optB88-vdW gives PtZn3 (P-6m2) a mean density of states in a window of roughly ±0.2 eV centred on EF of 0.375 states/eV per atom, a mean carrier speed at the Fermi energy of 7.649 10⁵ m/s, an arithmetic mean of the Voigt and Reuss shear moduli of 29.10 GPa, a Young's modulus E in the Hill approximation of 79.73 GPa, a single-crystal elastic constant C11 of 131.7 GPa and a single-crystal elastic constant C12 of 79.56 GPa.

optB86b-vdW+U gives Mg₂Bi₂O₇ (No. 12) a me* of 0.17 m₀.

HSE06 hybrid DFT predicts that Cu2NiSiO4 (P2/m) (+1.6% uniaxial strain along [001]) has a wavenumber of the lowest-lying optical phonon at the Brillouin zone centre (negative if imaginary) of 108.5 cm-1.

MACE-MPA-0 (machine-learned potential) gives Bi₃AlO (No. 221) (remark: without LO-TO splitting) a highest-frequency Γ mode without LO–TO splitting of 147 cm-1.

HSE06 hybrid DFT gives TaCuAl (No. 107) a mean density of states in a window of roughly ±0.2 eV centred on EF of 0.306 states/eV per atom and a mean carrier speed at the Fermi energy of 6.750 10⁵ m/s.

r2SCAN meta-GGA predicts that fcc palladium (+1.6% strain along [111], no Poisson relaxation) has a product of resistivity and electron mean free path in the ab plane of 4.290 10⁻¹⁶ Ω m², a ρ0λ along c of 5.008 10⁻¹⁶ Ω m², a strain energy per atom of 3.060 meV atom⁻¹ and an axial stress under uniaxial loading (tensile positive) of 3.949 GPa.

DFT (PBEsol) predicts that CaLa2SbN (P4/mmm) has a product of resistivity and electron mean free path in the ab plane of 14.50 10⁻¹⁶ Ω m², a ρ0λ along c of 13.73 10⁻¹⁶ Ω m², an isotropic Poisson ratio (VRH) of 0.257, an aggregate compressional wave velocity VP of 4.624 km/s, a transverse acoustic velocity vT in polycrystalline form of 2.644 km/s and a Debye temperature (elastic) of 302.0 K.

SevenNet-l3i5 (machine-learned potential) gives Ti₂FeIr₂PdAl₂ (No. 115) (ε_biax = +2% in the (001) plane) an average volume per atom of 14.3 Å³/atom.

r²SCAN50 gives SnPbSi2O8 (C2/m) a computed lowest direct bandgap of 6.249 eV.

DFT (PBEsol) predicts that Mg4Rh4PbSi3 (I4mm) has a computed energy band gap of 0.00 eV.

r²SCAN+D4 predicts that CsLiCdO₂ (No. 156) (remark: doubtful: it includes the strain energy of another functional's geometry) has a formation energy per atom of -1.42 eV/atom.

HSE06 hybrid DFT gives BaAuSi₂P₃ (No. 11) a mean Ba–neighbor distance (7 nearest neighbors) of 3.352 Å.

r2SCAN meta-GGA predicts that Ga2Al3N5 (R3m) (-3.6% biaxial strain in the (0001) plane) has an average volume per atom of 10.2 Å³/atom.

r2SCAN meta-GGA gives MgPb₂SnTeS₃ (No. 6) a theoretical density of 6.055 g/cm³, a mean nearest-neighbour (NN) spacing of 2.716 Å, a lattice parameter a of 7.393 Å, a lattice constant b of 4.104 Å, a lattice parameter c of 7.545 Å and a ∠(a, c) of the conventional cell of 110.6 deg.

Experimentally, TaN (P63/mmc) has a volume of 9.89 Å³/atom (diffraction). r2SCAN meta-GGA gives TaN (tantalum nitride) (No. 194) an average volume per atom of 10.6 Å³/atom.

r²SCAN+D4 predicts that Ca2SF2 (P-3m1) (+1.5% shear strain between [0001] and [1-100]) (remark: without LO-TO splitting) has a highest-frequency Γ mode without LO–TO splitting of 334 cm-1.

r2SCAN meta-GGA gives RbLiCdTe₂ (No. 119) a computed energy band gap of 1.94 eV.

DFT (PBEsol) predicts that ZrWCoSi₂ (No. 119) has a transverse acoustic velocity vT in polycrystalline form of 2.471 km/s and a Debye temperature (elastic) of 337.1 K.

MS-PBEl gives A15 Nb₃Rh a formation energy per atom of -0.32 eV/atom.

r2SCAN meta-GGA gives BaLa₂Fe (No. 160) a wavenumber of the lowest-lying optical phonon at the Brillouin zone centre (negative if imaginary) of -99.48 cm-1.

HSE06 hybrid DFT gives NaScO₂ (No. 166) (under 12 GPa) a computed energy band gap of 0.00 eV.

r2SCAN meta-GGA predicts that La₃Hf₂ScGa₆ (No. 65) has a mean Hf–neighbor distance (8 nearest neighbors) of 2.883 Å.

HISS predicts that CdHg₂Te₃ (No. 119) has a computed lowest direct bandgap of 0.670 eV.

HSE06 hybrid DFT predicts that Zr2WTa3 (R-3m) (remark: without LO-TO splitting) has a highest-frequency Γ mode without LO–TO splitting of 223 cm-1.